Calculated properties

When HfZr3N4 in Cmmm is calculated with DFT-PBE, the enthalpy of formation is -1.76 eV per atom.

We ran DFT-r2SCAN on GaAlNSb in P3m1, trigonal (remark: doubtful: it includes the strain energy of another functional's geometry) and found that its enthalpy of formation is -0.11 eV per atom.

When VPtSSe3 in P3m1, trigonal is calculated with DFT (LDA) (remark: doubtful: it includes the strain energy of another functional's geometry), the enthalpy of formation is -0.55 eV per atom.

When NiCd2ZnSe4 in Pm is calculated with DFT-PBE, the enthalpy of formation is -0.43 eV per atom.

When InBiSb2 in P-4m2 is calculated with DFT-PBEsol, the enthalpy of formation is 0.17 eV per atom.

When HfSi3C2Ge2 in P3m1, trigonal is calculated with PET-OMAD-S (machine-learned potential), the enthalpy of formation is 0.04 eV per atom.

When Sb2AsPO8 in C2 is calculated with DFT-r2SCAN (remark: doubtful: it includes the strain energy of another functional's geometry), the enthalpy of formation is -1.68 eV per atom.

We ran optB86b-vdW on HfMoSe4 in P-3m1 (remark: doubtful: it includes the strain energy of another functional's geometry) and found that its enthalpy of formation is -0.86 eV per atom.

We ran PBE+U on MgMn2O4 in Fddd, orthorhombic and found that its enthalpy of formation is -2.35 eV per atom.

We ran rVV10 on MgZn2O3 in Cm (Cm order with 39% unlike pairs) (remark: doubtful: it includes the strain energy of another functional's geometry) and found that its enthalpy of formation is -1.99 eV per atom.

When KYHf2S6 in Amm2, orthorhombic is calculated with WC (remark: doubtful: it includes the strain energy of another functional's geometry), the enthalpy of formation is -1.55 eV per atom.

We ran PET-MAD-S 1.6+D3(BJ) (machine-learned potential) on ScBi2SbTe6 in R3m, rhombohedral and found that its enthalpy of formation is -0.53 eV per atom.

When D0c Pt3Al is calculated with DFT-PBEsol, the enthalpy of formation is -0.72 eV per atom. Measurements on Pt3Al (P4/mbm) find a formation enthalpy of -280 kJ/mol (quoted from the de Boer 1988 and Pretorius 1991 compilations).

When HfNbN2 in P3m1, trigonal is calculated with MACE-MPA-0 (machine-learned potential) (remark: doubtful: it relaxed to a cell whose proportions differ from the given one's by over 8%), the enthalpy of formation is -1.13 eV per atom.

We ran vdW-DF-cx on HfSnO4 in R-3m (remark: doubtful: it includes the strain energy of another functional's geometry) and found that its enthalpy of formation is -2.68 eV per atom.

When Mg2Pr3NiSn4 in Cmcm, orthorhombic is calculated with DFT-PBE, the enthalpy of formation is -0.54 eV per atom.